First-principles data

Formula & Symmetry & Case & experiment & Theory & Calculated energy band gap [eV] \\
\hline
Sc$_{2}$GaAlN$_{4}$ & I-4, tetragonal & +1.5% uniaxial strain along [110] & - & HSE06 & 4.0 \\
C28H12F4N4O2S2 & P-1 & at 2 GPa & - & HSEsol & 0.8 \\
C15 YAl$_{2}$ & - & - & band gap 0 eV (a metal, no gap) & PBEsol+SOC & 0.0 \\
Hf$_{4}$C$_{3}$S & Cmmm, orthorhombic & - & - & HSE06 & 0.0 \\
TaW3Mo4Ru4Pt4 & Immm & - & - & r2SCAN & 0.0 \\
Sr$_{3}$Mg$_{2}$Cu$_{2}$As$_{4}$ & P-3m1, trigonal & - & - & r2SCAN0 & 1.8 \\
Sc$_{3}$Al$_{2}$N$_{5}$ & I-4m2, tetragonal & on the lattice of Sc3Ga2N5 & - & PBEsol & 2.0 \\
tetragonal LaVO$_{4}$ & - & +2% uniaxial strain along [100] & unstrained LaVO4 (monoclinic monazite, P21/c): band gap 3.4 eV (powder, 300 K, diffuse reflectance) & HSE06 & 4.5 \\
Cd$_{2}$CrAl$_{3}$O$_{8}$ & R-3m, rhombohedral & +3.38% shear strain between [11-20] and [0001] & - & PBEsol0 & 4.6 \\
CuTa$_{2}$Sb$_{3}$ & P-4m2, tetragonal & - & - & HSE12+SOC & 0.0 \\
InAl$_{3}$As$_{3}$P & Amm2, orthorhombic & - & - & PBEsol & 1.0 \\
Sc$_{2}$RuPd & Fm-3m, cubic & on the lattice of Sc2RuNi & - & rSCAN & 0.0 \\